Simulation summary

crystal & symmetry & theory & remark & result & observed \\
\hline
YScNi$_2$P$_2$ & Pmn2$_1$ & r²SCAN & - & calculated electronic band gap 0.00 eV & - \\
MnOCl$_2$·2H$_2$O & C2/m & r2SCAN+rVV10 & - & crystallographic density D$_x$ 2.66 g/cm3; energy above the lowest-energy combination of other phases 66 meV per atom; cohesive energy 3.60 eV per atom & - \\
Sr$_2$ZrO$_4$ & Cmce & the RPA on formation and cohesion (on PBEsol's orbitals) & from hcp Zr & RPA formation energy -3.35 eV per atom & - \\
Li$_{10}$Tl$_2$S$_7$ & P3m1 & r2SCAN+rVV10 & - & magnetic moment 0.00 μ_B/atom & - \\
Ba$_2$MgB$_6$O$_{12}$ & R-3m & G0W0 with the Bethe-Salpeter equation (from r2SCAN) & - & energy of the lowest-lying direct excitonic state at the G₀W₀+BSE level 7.69 eV; calculated E$_b$ of the optical-gap exciton 1.09 eV & - \\
ScTi2Se4 & C2/m & r²SCAN & - & crystallographic density D$_x$ 5.13 g/cm3; energy above the lowest-energy combination of other phases 42 meV per atom; cohesive energy 4.89 eV per atom; density of states at the Fermi level 0.35 per eV per atom & - \\
NaMn4P3 & P4/mmm & r²SCAN & - & E$_{form}$ -0.57 eV per atom & - \\
AgNO$_2$ & Imm2 & r²SCAN & - & E$_{form}$ -0.15 eV per atom & formation enthalpy -0.115 eV/atom (298.15 K) \\
AlPO$_4$ & I-4 & AFQMC on cohesion (with the RPA's size correction) & - & atomisation energy per atom calculated with AFQMC 5.90 eV per atom; correlation fraction of the cohesive energy (E$_{coh}$^corr/E$_{coh}$) 32 % & - \\
Tl$_3$CoCl$_6$ & P2$_1$/c & r2SCAN+U & - & cell volume per atom 27.2 Å3/atom & - \\
LiRhGe & P4/nmm & PBEsol, Reuss's bound at 300 K & - & Reuss lower bound on the bulk modulus at room temperature from GGA-PBEsol 57 GPa & - \\
CdGeO$_3$ & C2/c & PBE & - & calculated minimum vertical gap between the valence and conduction bands 1.62 eV & - \\
Mn$_6$Au$_2$Sn & P4/mmm & r²SCAN & - & E$_{form}$ -0.19 eV per atom & - \\
LiYCu2P2 & P-3m1 & r²SCAN & - & cell volume per atom 15.0 Å3/atom & - \\
trigonal PrAl2Si2 & P-3m1 & PBE & - & cell volume per atom 21.4 Å3/atom & - \\
CsNi$_2$F$_8$ & P2/m & r2SCAN+U & - & cell volume per atom 16.2 Å3/atom & - \\
Ba2InTaO6 & Fm-3m & an optimally tuned hybrid (PBE-based) & - & tuned short-range exact-exchange mixing parameter 23.8 %; Wannier function spread (tuning orbital) 1.39 Å² & - \\
SrCoN & Cmcm & r²SCAN & - & E$_{form}$ -0.57 eV per atom & - \\
TlCrS2 & R-3m & HSE06 & - & calculated electronic band gap 0.26 eV & - \\
BiSI & F-43m & r²SCAN & - & ion-clamped dielectric constant (r²SCAN) 6.48 & - \\
LiBaF$_3$ & P6$_3$/mmc & HSE06 & - & calculated minimum vertical gap between the valence and conduction bands 9.00 eV & LiBaF3 (Pm-3m): optical gap 10.08 eV (single crystal, VUV absorption edge) \\
ordered Na$_{0.75}$Li$_{1.25}$FeO$_3$ & C2 & r2SCAN+U & - & magnetic moment 0.00 μ_B/atom & - \\
WOsB$_4$ & Pmmn & r²SCAN & - & E$_{form}$ -0.35 eV per atom & - \\
Y$_2$ScBC$_3$ & Cmcm & r²SCAN & - & E$_{form}$ -0.57 eV per atom & - \\
Ba2SnWO6 & R3 & HSE06 & - & calculated electronic band gap 2.55 eV & - \\
KMo$_2$Cl$_4$F$_3$ & C2 & r²SCAN & - & crystallographic density D$_x$ 3.39 g/cm3; cohesive energy 3.94 eV per atom & - \\
Hf2Co9Si8 & P6/mmm & r²SCAN & - & cell volume per atom 11.9 Å3/atom & - \\
Na2ZrSe3 & C2/m & PBE & - & magnetic moment 0.00 μ_B/atom & - \\
BaZnF4 & Cmc21 & PBE0 & - & cell volume per atom 15.2 Å3/atom & volume 14.79 Å³/atom (10 K, diffraction) \\
Ba2CeMoO6 & Fm-3m & r²SCAN & - & incompressibility 147 GPa & - \\
CoBeAl & I4mm & r²SCAN & the magnetic order is undecided & magnetic moment 0.11 μ_B/atom & - \\
HfWI$_7$ & Cm & r2SCAN+rVV10 & - & cell volume per atom 37.3 Å3/atom & - \\